PET-OMAD-S (machine-learned potential) run on InGaSTe (space group #31), -1.5% uniaxial strain parallel to [100] finished: volume = 25.2 Å³ per atom
PBE+U run on LiMnC2O6 (space group #148) finished: largest spin moment on one atom = 4.300 μB
DFT-LDA run on fcc Sn, +2.4% strain along [111], no Poisson relaxation finished: density of states within about 0.2 eV of the Fermi level = 0.517 states/eV per atom, mean Fermi velocity = 15.36 10⁵ m/s, uniaxial stress, positive in tension = 0.944 GPa
GGA-PBE run on delta-Ni2Al3 finished: resistivity times mean free path, ρλ (along c) = 18.16 10⁻¹⁶ Ω m²
SevenNet-0 (machine-learned potential) run on GaAlBAs3 (space group #156), +1.6% isotropic strain within the (0001) plane finished: lowest optical phonon at the zone centre (negative if imaginary) = 61.78 cm⁻¹
GGA-PBEsol run on YAgSTe (space group #25), +2% biaxial strain parallel to (001), zero out-of-plane strain (remark: doubtful: the gap is so narrow that the bands may be inverted) finished: electron effective mass = 0.42 electron masses
GFN1-xTB (tight binding) run on SiGe (space group P3m1) (remark: without LO-TO splitting) finished: highest zone-center phonon = 433 cm⁻¹; vs experiment: Si0.5Ge0.5 (diamond-type random alloy, Fd-3m): highest zone-centre phonon 490 cm⁻¹ (film, 300 K, Raman scattering)
PBE+D3 run on BaCu2Se2 (space group #139) finished: calculated smallest direct gap = 0.354 eV; vs experiment: BaCu2Se2 (Pnma): optical gap 1.8 eV (roughly, at room temperature, by optical transmission and diffuse reflectance, on a polycrystal)